{"formula": "rhombohedral Mg₃Se₇Zn₄", "sg": "R3", "xc": "PET-OMat-S (machine-learned potential)", "elastic constant C44 [GPa]": 18.68, "Poisson's ratio (Hill average)": 0.313, "longitudinal speed of sound in a polycrystal [km/s]": 4.347, "transverse speed of sound in a polycrystal [km/s]": 2.268, "elastic Debye temperature [K]": 258.2}
{"formula": "tetragonal GeIrMn₂", "sg": "P4/mmm", "xc": "r2SCAN+SOC", "magnetic moment [μB/atom]": 1.8}
{"formula": "tetragonal AlCu₄Mg₃", "sg": "P4/mmm", "case": "on the lattice of Mg3Rh4Al", "xc": "BLYP", "density of states within about 0.2 eV of the Fermi level [states/eV per atom]": 0.266}
{"formula": "monoclinic Cu₅In", "sg": "C2/m", "case": "+3% biaxial strain in the (001) plane, other dimensions held", "xc": "PBEsol", "remark": "without LO-TO splitting", "highest zone-center phonon [cm-1]": 216}
{"formula": "tetragonal LaPdRhTi₂", "sg": "I4mm", "xc": "PBEsol", "lowest optical phonon at the zone centre (negative if imaginary) [cm⁻¹]": 103.0}
{"formula": "tetragonal Ag₄Au", "sg": "I4/m", "xc": "PBEsol", "remark": "without LO-TO splitting", "highest zone-center phonon [cm-1]": 159}
{"formula": "Hg4Mg3Se2Te5", "sg": "R3m", "xc": "revPBE0", "theoretical smallest direct gap [eV]": 0.940}
{"formula": "tetragonal As₂RhRuY", "sg": "I4̄m2", "xc": "HSE06", "remark": "without LO-TO splitting", "highest zone-center phonon [cm-1]": 301}
{"formula": "cubic Rb₂ZrF₆ (rubidium hexafluorozirconate)", "sg": "Fm3̄m", "xc": "PBEsol", "volume [Å³/atom]": 19, "measured": "Rb2ZrF6 (P-3m1): volume 17.60 Å³/atom (diffraction)"}
{"formula": "Zr6MoW3", "sg": "Amm2", "xc": "PET-MAD-S 1.6 (machine-learned potential)", "lowest optical phonon at the zone centre (negative if imaginary) [cm⁻¹]": -25.47}
{"formula": "triclinic ordered Hf₀.₇₅Zr₀.₂₅O₂", "sg": "P1", "xc": "PBEsol", "bulk modulus [GPa]": 218}
{"formula": "cubic Cu₄InMg", "sg": "F4̄3m", "xc": "LDA", "theoretical band gap [eV]": 0.0}
{"formula": "rhombohedral MoO₁₂Y₆", "sg": "R3̄", "case": "+3% uniaxial strain along [11-20]", "xc": "LDA", "theoretical smallest direct gap [eV]": 2.363}
{"formula": "monoclinic ordered Mg₀.₂₅Cd₀.₂₅Zn₀.₅S", "sg": "Cm", "case": "+2.4% biaxial strain in the (001) plane, other dimensions held", "xc": "PBEsol", "remark": "without LO-TO splitting", "highest zone-center phonon [cm-1]": 323}
{"formula": "tetragonal CoHfPdSi₂", "sg": "I4̄m2", "xc": "optB88-vdW", "volume [Å³/atom]": 15}
{"formula": "orthorhombic CoIn₂Y", "sg": "Cmcm", "xc": "PBEsol", "bulk modulus [GPa]": 93}
{"formula": "monoclinic ordered Ba₀.₅Sr₀.₅Ta₂O₆", "sg": "P2/m", "xc": "HISS", "shear modulus (Hill average) [GPa]": 71.43, "Young's modulus (Hill average) [GPa]": 183.2, "highest zone-centre vibration of the computed cell [cm⁻¹]": 886.7, "Poisson's ratio (Hill average)": 0.282, "longitudinal speed of sound in a polycrystal [km/s]": 5.489, "transverse speed of sound in a polycrystal [km/s]": 3.023}
{"formula": "orthorhombic Fe₂GaY₂", "sg": "Immm", "case": "on the lattice of Y2Ru2Ga", "xc": "PBEsol+DMFT", "largest lasting moment of a d shell in the paramagnet [μB]": 1.325, "largest instantaneous moment of a d shell [μB]": 2.161, "mass enhancement of the quasiparticles": 2.649}
{"formula": "monoclinic LiSe₈", "sg": "C2/m", "xc": "r2SCAN+D3(BJ)", "lowest optical phonon at the zone centre (negative if imaginary) [cm⁻¹]": -25.63}
{"formula": "BiSeO", "sg": "I4/mmm", "xc": "r2SCAN", "remark": "without LO-TO splitting", "highest zone-center phonon [cm-1]": 398}
{"formula": "β-Sn", "sg": "I41/amd", "case": "+1% biaxial strain in the (110) plane", "xc": "HSE06", "lowest optical phonon at the zone centre (negative if imaginary) [cm⁻¹]": 47.61}
{"formula": "rhombohedral Nb₂W₅", "sg": "R3̄m", "case": "+1% biaxial strain in the (0001) plane, other dimensions held", "xc": "LDA", "density of states within about 0.2 eV of the Fermi level [states/eV per atom]": 0.405}
{"formula": "rhombohedral ordered Sn₀.₆Si₀.₄", "sg": "R3̄m", "xc": "r2SCAN+SOC", "volume [Å³/atom]": 29}
{"formula": "tetragonal Fe₂Ti₃Zn", "sg": "P4/mmm", "case": "at 7.5 GPa", "xc": "PBEsol", "lowest optical phonon at the zone centre (negative if imaginary) [cm⁻¹]": 98.57}